compound  space group  case  expt.  method  remark  result
LaPdAuSn2  P-1  neutral La vacancy, 30-atom cell  -  r2SCAN meta-GGA  -  mean outward displacement of first-shell atoms from the defect site -0.005 angstrom; maximum atomic displacement in the host lattice 0.152 angstrom
K2ZnF4  I4/mmm  (100) surface, 10.2 Å film  -  HISS  -  calculated band-gap energy 7.05 eV
orthorhombic PbCl2  -  -  a = 7.608, b = 4.525, c = 9.03 Å (diffraction, on the paper's own axes), density 5.8 g/cm³ (cotunnite, specific gravity)  DFT (PBEsol)  -  lattice parameter a 7.671 angstrom; lattice constant b 4.091 angstrom; lattice constant c 9.963 angstrom; theoretical density 5.907 g cm⁻³; mean nearest-neighbour (NN) spacing 2.888 angstrom; min. internuclear distance 2.881 angstrom
TiV2  Fd-3m  neutral Ti vacancy, 24-atom cell  -  r2SCAN meta-GGA  -  mean outward displacement of first-shell atoms from the defect site 0.128 angstrom; maximum atomic displacement in the host lattice 0.170 angstrom
TiMnIrZn  -  (110) film, about 8 Å thick  -  r2SCAN meta-GGA  doubtful  magnetic moment per atom 0.73 μ_B/atom
SrSnO3  #74  -  SrSnO3 (perovskite, Pnma): optical gap 4.06 eV  TPSS  -  calculated width of the largest electronic gap close to E_F 2.151 eV; calculated energy gap between occupied and unoccupied states 2.151 eV
Sc2HfIn3  #123  -  -  r2SCAN meta-GGA  -  mean density of states in a window of roughly ±0.2 eV centred on E_F 0.864 states/eV per atom
Hg3ZnSTe3  R3m  Li substituting for Zn, 1 in 4  -  optPBE-vdW  doubtful: it includes the strain energy of another functional's geometry  substitutional energy -0.48 eV